Q: What does GAM give for La3Pt2CuIn3 in P-62m, no. 189 (+3% shear deformation between [0001] and [1-100])?
A: The density of states within about 0.2 eV of the Fermi level is 0.637 states/eV per atom, the energy relative to the unstrained cell is -14.23 meV/atom and the shear stress is 1.559 GPa.

Q: What does DFT-r2SCAN give for Ni4AgAl3 in P4/mmm, no. 123?
A: The density of states within about 0.2 eV of the Fermi level is 0.534 states/eV per atom.

Q: What does DFT-PBEsol give for Mg2HfAsO6 in R3, no. 146 (remark: doubtful: the average over energy may be far from the value at the Fermi level itself, and can even change the other way)?
A: The density of states within about 0.2 eV of the Fermi level is 0.347 states/eV per atom.

Q: What does DFT-PBEsol give for dibarium ferrite in P4/mmm, no. 123 (remark: not the ground state)?
A: The density of states within about 0.2 eV of the Fermi level is 0.418 states/eV per atom, the spin polarisation near the Fermi level is -13.01 % and the largest spin moment on one atom is 2.840 μB.
Experimentally, BaFeO2.5 (monoclinic vacancy-ordered perovskite, P21/c) has an ordered moment of 4.2 μB (for Fe, 300 K, neutron powder diffraction).

Q: What does DFT-PBEsol give for Ni6AlTe2 in I4mm (+3% uniaxial strain along [001])?
A: The density of states within about 0.2 eV of the Fermi level is 0.603 states/eV per atom, the energy relative to the unstrained cell is 2.968 meV/atom and the uniaxial stress, positive in tension is 2.460 GPa.

Q: What does DFT-PBEsol give for Co4Ga3Al in R-3m, no. 166 (4.5 GPa)?
A: The density of states within about 0.2 eV of the Fermi level is 0.622 states/eV per atom.

Task: estimate the r2SCAN+SOC result for Cu2Au3Sn in Cmmm, no. 65 (same cell size and shape as Cu2In3Sn).
Answer: density of states within about 0.2 eV of the Fermi level 0.321 states/eV per atom

Q: What does rev-vdW-DF2 give for ZrTaSnS6 in Cm, no. 8?
A: The density of states within about 0.2 eV of the Fermi level is 0.250 states/eV per atom.